Simulation summary

Bi2Cu4O5 (Pnna, #52) by DFT-r2SCAN → magnetic moment per atom 0.0 μ_B/atom
Mn5Al (Cmmm, #65) by DFT-r2SCAN → modulus of rigidity 64 GPa, modulus of elasticity 149 GPa
Sb2C4O5F12 (C2/c, #15) by G0W0 with spin-orbit coupling → calculated electronic band gap 8.4 eV
LiCaN (Pnma, #62) by diffusion Monte Carlo on cohesion (with LDA's fixed nodes) → diffusion Monte Carlo cohesive energy 3.46 eV/atom
MgCu4In (F-43m, #216) by the RPA on formation and cohesion (on r²SCAN's orbitals) → E_coh (RPA) 2.94 eV/atom
IrSbS (Pca21, #29) by r²SCAN+rVV10 → magnetic moment per atom 0.0 μ_B/atom
Mg3Ni3MnO8 (R-3m, #166) by the RPA on the spins' coupling (on r²SCAN+U's orbitals) → RPA energy gain of ferromagnetic over antiparallel alignment -13 meV per magnetic atom
MnNi6Zn (P4/mmm, #123) by DFT-r2SCAN → magnetic moment per atom 0.8 μ_B/atom
CdBe4Te5 (I-4m2, #119) by a photovoltaic cell's simulation (drift-diffusion, with HSE06's gap and AMSET on r²SCAN's bands) → ηPV (638 nm laser illumination) 0.00 %
Ti4Ta2C5 (C2, #5), spin-restricted by DFT-r2SCAN → bulk modulus 237 GPa
η-Mn3N2 (I4/mmm), (112) surface by DFT-r2SCAN → γ_surf 1.5 J m-2
cubic zinc(II) sulfide by HSEsol → calculated minimum direct band gap 3.29 eV, crystallographic density Dx 4.19 g/cm^3; vs experiment: band gap = 3.6 eV (sphalerite), density = 4.1 g/cm³ (sphalerite)
Ca3In(BO3)3 (R-3, #148) by DFT-r2SCAN → bulk modulus 65 GPa
Ta2CrB2 (P4/mbm, #127), (310) surface plane, spin-restricted by DFT-r2SCAN → vacuum work function 4.5 eV
SrCu3Ga2 (Cmcm, #63) by DFT-r2SCAN → magnetic moment per atom 0.0 μ_B/atom
LiCdBO3 (lithium cadmium borate) (P-1, #2) by DFT-r2SCAN → V/N 11 Å³/atom; vs experiment: volume = 10.99 Å³/atom (diffraction)
CuSc5S8 (F-43m, #216), element: Sc by r²SCAN+U+V → mean U_LR (r2SCAN) 4.29 eV, mean linear-response V (metal–ligand, r2SCAN) 0.44 eV
Ca3MgTe4 (Cmmm) by DFT-r2SCAN → heat of formation -1.7 eV/atom
A15 V3Pd by DFT-PBEsol → V/N 13 Å³/atom; vs experiment: volume = 13.96 Å³/atom (diffraction)
double perovskite tricalcium tungstate by r²SCAN+U → magnetic moment per atom 0.0 μ_B/atom
L10 CoPd by r²SCAN with spin-orbit coupling in second variation → r2SCAN m_orb at the site with the largest local moment 0.093 Bohr magnetons
TaNbO4 (P21, #4), (10-1) surface plane by DFT-r2SCAN (remark: may be polar) → γ_surf 1.4 J m-2
B2 potassium bromide, (110) surface plane by DFT-r2SCAN → γ_surf 0.2 J m-2
TiTaC2 (P4/mmm, #123) by DFT-r2SCAN → bulk modulus 305 GPa